First-principles data

Task: estimate the r2SCAN result for Ta4AlTe8 (F-43m) (remark: doubtful: it includes the strain energy of another functional's geometry).
Answer: heat of formation -0.43 eV atom⁻¹

Q: What does rev-vdW-DF2 give for ReTe₂ (P3̄m1)?
A: The heat of formation is 0.32 eV atom⁻¹.

Experiment gives CaZrO3 (Pnma) a formation enthalpy of -1767 kJ/mol (298 K, Kubaschewski's thermochemical tables).
Task: estimate the PBE result for CaZrO₃ (P4mm).
Answer: heat of formation -3.20 eV atom⁻¹

Task: estimate the PBEsol result for NbWMo2 (Pm).
Answer: heat of formation -0.09 eV atom⁻¹

Q: What does PBEsol give for HfGe₃O₈ (Pmmm) (remark: doubtful: it includes the strain energy of another functional's geometry)?
A: The heat of formation is -2.14 eV atom⁻¹.

Task: estimate the r2SCAN result for LuScZr₂O₇ (Imma).
Answer: heat of formation -3.63 eV atom⁻¹

When HgS (F-43m) is measured, the formation enthalpy is -53.6 kJ/mol (metacinnabar, 298 K).
Q: What does r2SCAN+D4 give for zinc-blende HgS (remark: doubtful: it includes the strain energy of another functional's geometry)?
A: The heat of formation is -0.23 eV atom⁻¹.

Q: What does PBE+U give for Ba₅Fe₂SbO₁₀ (I4/mmm)?
A: The heat of formation is -2.43 eV atom⁻¹.

Measurements on LiPO3 (monoclinic, P2/c) find a formation enthalpy of -1254.8 kJ/mol (298 K).
Task: estimate the PBE+D2 result for LiPO₃ (R3m) (remark: doubtful: it includes the strain energy of another functional's geometry).
Answer: heat of formation -1.98 eV atom⁻¹

Task: estimate the revPBE+D3(BJ) result for Al5P4Sb (Imm2) (remark: doubtful: it includes the strain energy of another functional's geometry).
Answer: heat of formation -0.38 eV atom⁻¹

Task: estimate the SevenNet-l3i5 (machine-learned potential) result for D022 Mn₃Ga.
Answer: heat of formation -0.02 eV atom⁻¹

Task: estimate the PBE result for NaAuTe (P4/nmm).
Answer: heat of formation -0.43 eV atom⁻¹

Experiment gives HgTe (F-43m) a formation enthalpy of -7.6 kcal/mol, or -0.165 eV/atom (298 K).
Q: What does PBEsol give for wurtzite HgTe (P63mc)?
A: The heat of formation is -0.11 eV atom⁻¹.

Q: What does MACE-MPA-0 (machine-learned potential) give for YMn₂Ge₂C (P4/mmm)?
A: The heat of formation is -0.41 eV atom⁻¹.

Q: What does PBEsol give for Mn₃Co₆Zn₂Sb (P3̄m1) (remark: doubtful: it includes the strain energy of another functional's geometry)?
A: The heat of formation is -0.03 eV atom⁻¹.

Q: What does PBE give for SnSi3C2Ge2 (Cmm2)?
A: The heat of formation is 0.37 eV atom⁻¹.